Simulation summary

Task: estimate the r²SCAN result for orthorhombic Zr$_4$N (space group No. 64).
Answer: hyperbolic bandwidth 0.00 eV, chroma 2, lightness index L* 78, a* (redness/greenness) 1, b* 2 and lowest principal plasma energy 2.32 eV

Q: What does r²SCAN+rVV10 give for monoclinic Na₂MnSnS₄ (space group P2/m, monoclinic)?
A: The bulk modulus K is 55 GPa.

Q: What does MPB, on r²SCAN with the gap of HSE06 give for orthorhombic K$_2$GeAs$_2$ (space group No. 72)?
A: The minimum center-to-center spacing of two waveguides at a wavelength of 1310 nm is 1213 nm.

Task: estimate the r²SCAN result for orthorhombic Fe$_3$ZrSi$_2$ (space group No. 59) (wavelength: 633, thickness: 10).
Answer: average C$_{abs}$/V of a small sphere in water (λ = 400–700 nm) 14.2 μm² per μm³, average C$_{abs}$/V of a small sphere in water (λ = 700–1350 nm) 5.1 μm² per μm³ and average interband ε$_2$ from 800 to 2500 nm 35.9

Q: What does r²SCAN give for the orthorhombic AlGaN$_2$ (110) surface (space group No. 26)?
A: The surface energy γ is 2.1 J/m².

Task: estimate the r²SCAN result for D019 GaFe$_3$.
Answer: V/N 12 Å³ per atom
In the lab, GaFe3 (Pm-3m) shows a volume of 12.67 Å³/atom (diffraction).

Q: What does r²SCAN give for tetragonal W$_3$B$_2$ (space group No. 141)?
A: The hyperbolic bandwidth is 0.00 eV, the chroma is 7, the lightness index L* is 81.5, the a* (redness/greenness) is -1, the b* is 7 and the lowest principal plasma energy is 5.03 eV.

Q: What does r²SCAN give for tetragonal In$_5$AgLa (space group No. 123)?
A: The lowest principal value of ρ$_e$-ph at 300 K from the r2SCAN functional is 20.94 uOhm cm, the r2SCAN electrical resistivity anisotropy ratio (max/min) is 1.41, the phonon-limited resistivity at 77 K from the Ziman formula (r2SCAN) is 5.15 uOhm cm, the r2SCAN phonon-limited TCR at 300 K is 0.341 % per K, the τ$_{Drude}$ (300 K, r2SCAN) is 7.1 fs and the unscreened plasma frequency ω$_p$ from the r²SCAN functional is 5.46 eV.

Q: What does r²SCAN give for MnBO3 (space group C2/c)?
A: The site magnetic moment (max.) is 3.27 μB, the volume magnetization μ$_{0M}$ is 0.00 T and the min(E$_{non}$-FM) − E$_{FM}$ is -5 meV per magnetic atom.

Task: estimate the r²SCAN result for cubic Cr$_4$GaAgS$_8$ (space group No. 216).
Answer: G 37 GPa and modulus of elasticity 99 GPa

Q: What does HSE06 give for monoclinic GaCdCuS$_3$ (space group No. 8)?
A: The maximum phonon frequency ω$_{max}$ at Γ (HSE06, no NAC) is 377 1/cm, the Raman scattering efficiency of the strongest peak in the 150–450 cm⁻¹ range (HSE06) is 543.6 10⁻⁹ per cm and steradian, the total Raman scattering efficiency in the 150–450 cm⁻¹ range (HSE06, LO modes excluded) is 2343.1 10⁻⁹ per cm and steradian and the integrated intensity of the strongest Raman peak between 150 and 450 cm⁻¹ relative to the whole spectrum (HSE06) is 20 %.

Q: What does r²SCAN give for Ag2FeSnS4 (space group I-4)?
A: The density is 4.69 g/cm³, the ΔE vs. competing phases is 14 meV per atom and the cohesive energy is 3.58 eV per atom.
In experiments on Ag2FeSnS4 (hocartite, I-42m), the density is 4.77 g/cm³ (calculated for ideal formula, X-ray cell).